First-principles data

| compound | symmetry | system | experiment | method | average volume per atom [Å³/atom] |
|---|---|---|---|---|---|
| ZrNbO4 | P4/mmm | - | - | r2SCAN meta-GGA | 10.6 |
| MgZnO2 | P4/mmm | - | - | PET-OMAD-S+D3(BJ) (machine-learned potential) | 9.3 |
| PbGeO3 | R32 | - | PbGeO3 (R-3): volume = 17.08 Å³/atom (293 K, diffraction) | DFT (PBE) | 13.5 |
| GaN | P63/mmc | - | GaN (P63mc): volume = 11.52 Å³/atom (diffraction) | rev-vdW-DF2 | 15.8 |
| Pb2SO5 | C2/m | +2% biaxial strain in the (001) plane | unstrained Pb2SO5 (C2/m): volume = 15.61 Å³/atom (diffraction) | r2SCAN meta-GGA | 16.1 |
| diamond-cubic Ge | Fd-3m | - | volume = 22.64 Å³/atom (298 K, diffraction) | DFT-LDA | 22.3 |
| NaH | Fm-3m | +0.5% biaxial strain in the (001) plane | unstrained NaH (Fm-3m): volume = 14.53 Å³/atom (diffraction) | DFT-LDA | 12.8 |
| W5Ni | Cmmm | at 7.5 GPa | - | EAM (force field) | 15.0 |
| chalcopyrite CdGeAs2 | - | +1.5% biaxial strain in the (001) plane | - | rev-vdW-DF2 | 26.1 |
| LaCeBr6 | P-6 | -1% uniaxial strain along [11-20] | - | PET-OMat-S (machine-learned potential) | 31.9 |
| Hf4Ta2CN5 | P-3m1 | - | - | PET-OMAD-S (machine-learned potential) | 11.2 |
| Sr2BiTaO6 | P4/mmm | - | - | r2SCAN meta-GGA | 15.3 |